Calculated properties

MgSc2C2 (#187) / LDA (remark: doubtful: the gap is so narrow that the bands may be crossed or inverted) / theoretical band gap: 0.14 eV
LiAlSi2N4 (#82) / r2SCAN / theoretical band gap: 3.88 eV
half-Heusler ScPdSb, +2.25% biaxial strain in the (110) plane, other dimensions held / HSEsol / theoretical band gap: 0.36 eV; vs observed: unstrained ScPdSb (F-43m): band gap 0.23 eV
MnB2 (P6/mmm), +2.25% biaxial strain in the (0001) plane, other dimensions held / AM05 / theoretical band gap: 0.00 eV; vs observed: unstrained MnB2 (P6/mmm): band gap 0 eV (a metal, no gap)
NaLiC2 (Imm2) / PBE+D4 / theoretical band gap: 3.69 eV
Hf3ZrO8 (#1), +3% shear strain between [010] and [001] / HSE06@PBE / theoretical band gap: 5.82 eV
BaPbZr2O6 (Pmm2), +1% uniaxial strain along [010], other dimensions held / r2SCAN / theoretical band gap: 3.87 eV
WMoO6 (#26), +1% biaxial strain in the (001) plane / vdW-DF-C09 / theoretical band gap: 1.40 eV